Calculated properties

crystal & space group & system & experiment & functional & remark & result \\
\hline
Sr2SbO2(PO4) & P21, No. 4 & - & - & r2SCAN & - & volume per atom 16 Å³/atom \\
Er-Sc-Ni compound ErScNi & Pm, No. 6 & - & - & r2SCAN & - & theoretical density 7.37 g/cm3; formation energy with respect to competing phases 20 meV per atom; density of states at the Fermi level 0.99 per eV per atom \\
Sc2ZrTi2N5 & Immm & no spin & - & r2SCAN & - & theoretical density 5.38 g/cm3; cohesive energy 6.73 eV atom⁻¹; density of states at the Fermi level 0.299 per eV per atom \\
Ni(HCO2)2·2H2O & P21/c, No. 14 & - & - & r2SCAN+U & - & G 16 GPa; Young's modulus E 41 GPa \\
titanium rhenium silicide (Ti3Re4Si) & Im-3m, No. 229 & - & - & r2SCAN & - & net magnetization 0.0 μ_B/atom \\
Ga4SbAsP2 & Pc, No. 7 & - & - & r2SCAN+rVV10 & - & formation energy with respect to competing phases 36 meV per atom \\
SrLaPrCo2ThO8 & P4mm & ion: O, by: vacancy, directions: 1 & - & HSE06 (on a learned potential's structures, which DFT didn't relax again where its forces were small, with any size correction from that potential's own relaxations, and in HSE06's lattice) & - & O vacancy migration barrier along the lowest-energy path (HSE06) 0.25 eV \\
Ti4ON & I41md, No. 109 & - & - & r2SCAN & - & theoretical density 5.01 g/cm3; formation energy with respect to competing phases 23 meV per atom; cohesive energy 6.09 eV atom⁻¹; density of states at the Fermi level 0.44 per eV per atom \\
Cd2Be3Se4S & Cmc21, No. 36 & - & - & r2SCAN+rVV10 & - & net magnetization 0.0 μ_B/atom \\
HgBe3Te4 & I-42m & - & - & r2SCAN & - & high-frequency dielectric constant ε_∞ (r2SCAN) 8.15 \\
AgMg3PdVO4(PO4)2 & C2/c & (001) surface & - & r2SCAN+rVV10 & - & surface formation energy 1.1 J/m^2 \\
rubidium titanium oxide (Rb4TiO4) & P-1, No. 2 & (10-1) surface & - & r2SCAN & - & surface formation energy 0.3 J/m^2 \\
Mn-Ni-Ga compound MnNi2Ga3 & P-3m1, No. 164 & - & - & r2SCAN & - & volume per atom 13 Å³/atom \\
rock salt CdS & Fm-3m, No. 225 & - & CdS (P63mc): cohesive energy 2.84 eV per atom (heats of formation); CdS (wurtzite, zincblende): density 4.82 g/cm³ (300 K) & r2SCAN+rVV10 & - & theoretical density 6.00 g/cm3; formation energy with respect to competing phases 38 meV per atom; cohesive energy 2.95 eV atom⁻¹ \\
uranium hafnium carbide (UHf3C4) & R-3m, No. 166 & - & - & r2SCAN & - & highest magnetic moment on any atom 1.01 μB; magnetic polarization J 0.00 T; absolute value of the spin polarization at E_F 0.00 %; energy change from FM to the most stable non-FM ordering -7 meV per magnetic atom \\
silver zinc fluoride (AgZnF4) & P42/m, No. 84 & - & - & r2SCAN & the magnetic order is undecided & highest magnetic moment on any atom 0.58 μB; magnetic polarization J 0.14 T; energy change from FM to the most stable non-FM ordering 0.0 meV per magnetic atom \\
V-Ru compound V5Ru & Cmmm, No. 65 & - & - & r2SCAN & - & G 61 GPa; Young's modulus E 168 GPa \\
β-Ag2Te & P21/c & - & volume 22.58 Å³/atom (295 K, diffraction) & r2SCANh & - & volume per atom 23 Å³/atom \\
Co2Ir5Zn & P-6m2 & (0001) surface, slab: large & - & r2SCAN & - & r2SCAN-calculated nitrogen adsorption energy ΔE_N -0.27 eV; r2SCAN-calculated oxygen adsorption energy ΔE_O 0.30 eV; difference in adsorption energies (N minus O) at the r²SCAN level -0.56 eV \\
B33 HfPt & Cmcm, No. 63 & - & - & r2SCAN & - & G 63 GPa; Young's modulus E 169 GPa \\
Ti2RuOs & Fm-3m & (311) surface & - & r2SCAN & - & WF 3.6 eV \\
AgAlP2S6 & C2, No. 5 & - & - & r2SCAN & - & E_form -0.5 eV atom⁻¹ \\
RbBaBiF6 & Cc & - & - & r2SCAN+U & - & net magnetization 0.0 μ_B/atom \\
lutetium platinum boride (LuPtB3) & Cmcm, No. 63 & - & - & r2SCAN & - & theoretical density 12.45 g/cm3; formation energy with respect to competing phases 184 meV per atom; cohesive energy 6.24 eV atom⁻¹; density of states at the Fermi level 0.10 per eV per atom \\
Fe-Cu-Ga compound FeCuGa2 & Fm-3m, No. 225 & - & - & r2SCAN & - & G 52 GPa; Young's modulus E 137 GPa \\
zinc iron oxide (ZnFe2O4) & P21/m, No. 11 & - & ZnFe2O4 (spinel, Fd-3m): ordered moment 4 μB (for Fe, extrapolated to 0 K), saturation magnetisation 0.088 T (film, nanostructure, sputtered, annealed 500 C in air, nanocrystalline, residual cation disorder, field in plane) & r2SCAN+U & - & highest magnetic moment on any atom 3.76 μB; magnetic polarization J 0.00 T; energy change from FM to the most stable non-FM ordering -219 meV per magnetic atom \\
tantalum vanadium carbide (TaVC2) & I41/amd, No. 141 & - & - & r2SCAN & - & G 209 GPa; Young's modulus E 507 GPa \\
natrotantite (Na2Ta4O11) & - & without spin polarization & - & r2SCAN+U & - & G 57.9 GPa; Young's modulus E 156 GPa \\
YGe15Si2 & P-3m1, No. 164 & - & - & PBEsol & - & B_0 70 GPa \\
KSr4Al3(BO3)6 & R-3, No. 148 & - & - & DD-r2SCANH with spin-orbit coupling & - & calculated band-gap energy 7.0 eV \\
Hf3PdGe3 & C2/m & - & - & r2SCAN & - & volume per atom 18 Å³/atom \\
Li2CuNbS4 & P-42m & - & - & r2SCAN & - & theoretical density 2.46 g/cm3; formation energy with respect to competing phases 32 meV per atom; cohesive energy 4.26 eV atom⁻¹ \\